Computed values

Sn3Ge2Si in P3m1 / LDA / lowest optical phonon at the zone centre (negative if imaginary): 44.19 cm⁻¹
BiNbTe4 in Imma, -0.5% (010) biaxial strain / PBEsol / energy relative to the unstrained cell: 0.222 meV/atom / mean in-plane stress, positive in tension: -0.204 GPa
YbMg2Sb2 in P-3m1 / PBEsol / lowest optical phonon at the zone centre (negative if imaginary): 80.04 cm⁻¹
Al<sub>2</sub>Cu in P-3m1, trigonal / PBE / volume: 15 Å³ per atom [observed: Al2Cu (I4/mcm): volume = 14.96 Å³/atom (diffraction)]
LuTaO4 in P-4m2 / PBE / hole mass (harmonic mean over directions): 1.525 m_e
tetragonal barium metatitanate in P4mm, tetragonal, +1.2% uniaxial strain parallel to [110] / GW (G0W0 from PBE) / computed band gap: 3.2 eV [observed: unstrained BaTiO3 (tetragonal, P4mm): band gap = 3.2 eV]
Ba2LuNbO6 in P4/mmm, at 6 GPa / PBE / volume: 15 Å³ per atom
Ni<sub>4</sub>FeRu<sub>3</sub> in R-3m, rhombohedral, pressure: 7.5 GPa / RPBE / net magnetic moment: 0.6 μB per atom
MoPdSi in F-43m, cubic / r2SCAN / volume: 17 Å³ per atom
Mg2AsBr in R3m, at 4 GPa / PBE / volume: 26 Å³ per atom
Sn<sub>3</sub>GeO<sub>8</sub> in Immm, orthorhombic / PBE / computed smallest direct gap: 0.676 eV
Li<sub>3</sub>TlCr<sub>2</sub>F<sub>12</sub> in P-3, trigonal / PBE+U / volume: 12 Å³ per atom
Co<sub>2</sub>PtPd in Cmmm, orthorhombic, moments aligned ferromagnetically / PBEsol / net magnetic moment: 1.2 μB per atom
Sr<sub>2</sub>GaNbN<sub>4</sub> in P4mm, tetragonal, keeping the Sr<sub>2</sub>GaVN<sub>4</sub> lattice / PBEsol / mean distance to the nearest neighbour: 2.031 Å / mean distance from the Nb site to its first shell of neighbours: 1.849 Å
Ti3VSi4 in Pmmm / PBE / volume: 14 Å³ per atom
Cu<sub>2</sub>In<sub>2</sub>HfSnO<sub>8</sub> in Imm2, orthorhombic / r2SCAN / formation energy: -1.8 eV per atom
SnCSi<sub>6</sub> in R3m, rhombohedral / PBE / shear modulus (Hill average): 57.05 GPa / Young's modulus (Hill average): 141.8 GPa / elastic constant C11: 174.5 GPa / elastic constant C12: 55.15 GPa / elastic constant C13: 46.77 GPa / elastic constant C33: 180.6 GPa
Cd3GeSSe2Te, sheet / PBE (remark: doubtful) / work function: 4.5 eV
Pd3Ni3Mn2N2 in P4mm / PBE / density of states within about 0.2 eV of the Fermi level: 0.664 states/eV per atom / spin polarisation near the Fermi level: -42.38 % / largest spin moment on one atom: 4.188 μB
Sr2HfPbO6 in Fm-3m, at 1.5 GPa / mBJ (remark: doubtful) / hole mass (harmonic mean over directions): 0.719 m_e
Al<sub>3</sub>NPAs in P3m1, trigonal, +1.5% strain along the [0001] axis, no transverse cell relaxation / PBE / energy relative to the unstrained cell: 2.441 meV/atom / uniaxial stress, positive in tension: 2.989 GPa
PbCdSTe in R3m / PBE / elastic constant C13: 30.67 GPa / elastic constant C33: 46.36 GPa / elastic constant C44: 15.12 GPa
Ni4GePt in P-6m2 / BLYP / density of states within about 0.2 eV of the Fermi level: 1.257 states/eV per atom
chalcopyrite lithium indium ditelluride in I-42d, tetragonal, biaxially strained by +1.5% in the (001) plane / SevenNet-l3i5 (machine-learned potential) / volume: 35 Å³ per atom